1. Lu$_{2}$Pt$_{8}$GaSb in R3m: GGA-PBEsol cell length a 5.287 Å, unit-cell parameter c 26.19 Å, mass density 16.52 g/cm³, nearest-neighbor distance averaged over all atoms 2.724 Å
2. Ta$_{2}$Nb$_{2}$CN$_{3}$ in Cm: r2SCAN meta-GGA cell length a 10.39 Å, b 3.118 Å, unit-cell parameter c 5.454 Å, mass density 11.46 g/cm³, nearest-neighbor distance averaged over all atoms 2.160 Å, lattice parameter β (conventional cell) 99.39 °
3. MoO3 in Ama2: PBE+D3(BJ) (remark: doubtful) cell length a 6.603 Å, unit-cell parameter c 4.025 Å
4. ordered Hf$_{0.5}$Zr$_{0.5}$S$_{2}$ in P$\bar{3}$m1, -3% uniaxial strain along [1-100]: PBE+D3(BJ) cell length a 3.540 Å, unit-cell parameter c 23.03 Å, mass density 5.190 g/cm³, nearest-neighbor distance averaged over all atoms 2.522 Å, distance from zirconium to the closest atom in its first coordination shell 2.530 Å, d$_{max}$ from Zr to its first coordination shell 2.552 Å
5. ordered Ga$_{0.5}$Al$_{0.5}$P in R3m, +2% biaxial strain in the (11-20) plane: GGA-PBE cell length a 3.942 Å, unit-cell parameter c 77.78 Å, mass density 3.066 g/cm³, nearest-neighbor distance averaged over all atoms 2.396 Å, distance from phosphorus to the closest atom in its first coordination shell 2.393 Å, d$_{max}$ from P to its first coordination shell 2.427 Å
6. Na3LiO2 in Pn-3m: r2SCAN meta-GGA cell length a 5.328 Å, mass density 2.370 g/cm³, nearest-neighbor distance averaged over all atoms 2.307 Å
7. ordered Ta$_{5}$Ge$_{1.5}$Si$_{1.5}$ in Fmm2, +1% uniaxial strain along [001]: GGA-PBE cell length a 5.162 Å, b 14.19 Å, unit-cell parameter c 14.43 Å, mass density 13.27 g/cm³, nearest-neighbor distance averaged over all atoms 2.641 Å, distance from tantalum to the closest atom in its first coordination shell 2.572 Å
8. AgAlTi$_{2}$O$_{6}$ in P4/mmm: GGA-PBE cell length a 3.860 Å, unit-cell parameter c 7.570 Å, mass density 4.808 g/cm³, nearest-neighbor distance averaged over all atoms 2.042 Å
9. K$_{2}$PdCl$_{4}$ (potassium tetrachloropalladate) in P4/mmm, +0.75% biaxial strain in the (001) plane: r2SCAN meta-GGA cell length a 7.115 Å, unit-cell parameter c 4.061 Å, mass density 2.637 g/cm³, nearest-neighbor distance averaged over all atoms 2.582 Å, distance from palladium to the closest atom in its first coordination shell 2.319 Å, d$_{max}$ from Pd to its first coordination shell 2.319 Å [expt.: unstrained K2PdCl4 (H1_5 type, P4/mmm): a = 7.05, c = 4.11 Å; unstrained K2PdCl4 (P4/mmm): density 2.67 g/cm³ (298 K)]
10. rock-salt vanadium nitride: r2SCAN meta-GGA cell length a 4.106 Å, mass density 6.232 g/cm³, nearest-neighbor distance averaged over all atoms 2.053 Å, minimum nearest-neighbour distance for V 2.053 Å [expt.: a = 4.14 Å (cF8), density 6.11 g/cm³ (cubic)]
11. SrLu$_{2}$MnF$_{10}$ in I4/mmm: PBE+U cell length a 7.981 Å, unit-cell parameter c 11.30 Å
12. C49 TiSi2 in Cmcm: GGA-PBE cell length a 3.547 Å, b 13.56 Å, unit-cell parameter c 3.578 Å, mass density 4.017 g/cm³, nearest-neighbor distance averaged over all atoms 2.503 Å, distance from titanium to the closest atom in its first coordination shell 2.589 Å [expt.: density 3.85 g/cm³ (C49, X-ray); TiSi2 (Cmcm): a = 3.55, b = 13.49, c = 3.55 Å (film, X-ray diffraction, on the paper's own axes)]